DFT results

tetragonal Ge5 Ni5 Ta4 in #82 by r2SCAN+rVV10 => magnetization M 0.00 μ_B/atom
trigonal Au1 Br1 O1 in #156 by DFT-HSE06 => theoretical VBM–CBM gap 2.01 eV
YPt2Be2 in Fddd by DFT-r2SCAN => average volume per atom 16.1 Å³/atom
monoclinic Ba2 Bi1 Nd1 O6 in #14, compare: mixture by DFT-PBEsol (remark: 4f levels left out) => GGA-PBEsol atomic volume 16.45 Å³/atom, E_f (PBEsol) -2.427 eV/atom
rhombohedral Ca1 Hg1 O2 in #166 by DFT-r2SCAN => average volume per atom 17.2 Å³/atom
Ag3MnV2O8 in P-1 by r2SCAN+U => magnetization M 0.00 μ_B/atom
pyrargyrite (Ag3SbS3) in #161 by r2SCAN+rVV10 => formation energy per atom -0.13 eV/atom; vs lab value: formation enthalpy = -141 kJ/mol (at 298 K, by electromotive force measurements)
triclinic Cl5 O1 P1 S1 in #2 by r2SCAN+D4 => average volume per atom 25.8 Å³/atom
monoclinic Cl6 Tc1 V1 in #5 by HSE06+D3 => theoretical VBM–CBM gap 1.62 eV
orthorhombic Li1 Mo3 Se3 in #54 by DFT-HSE06 => theoretical VBM–CBM gap 0.53 eV
tetragonal Ca2 Co9 K4 Ni4 Sb1 in #140 by DFT-r2SCAN (remark: the magnetic order is undecided) => magnetization M 0.91 μ_B/atom
orthorhombic B5 Mn3 W2 in #38 by DFT-r2SCAN (remark: the magnetic order is undecided) => maximum magnetic moment on an individual atom 2.57 μ_B, magnetization 0.00 T, magnitude of the spin polarization at the Fermi level 0.0 %, energy change from FM to the most stable non-FM ordering -3 meV per magnetic atom
hexagonal Bi1 C1 Nb2 in #194 by DFT-r2SCAN => density 10.00 g/cm^3, energy relative to competing phases 156 meV atom⁻¹, density of states at the Fermi level 0.69 per eV per atom
DyFeGe2 in P21/m by DFT-r2SCAN => average volume per atom 18.1 Å³/atom
tetragonal Lu1 Tl3 Zr4 in #140 by DFT-r2SCAN => K0 94 GPa
monoclinic Br1 Cl3 Cs2 Zn1 in #11 by HSEsol => theoretical minimum direct band gap 5.75 eV, density 3.50 g/cm^3, energy relative to competing phases 12 meV atom⁻¹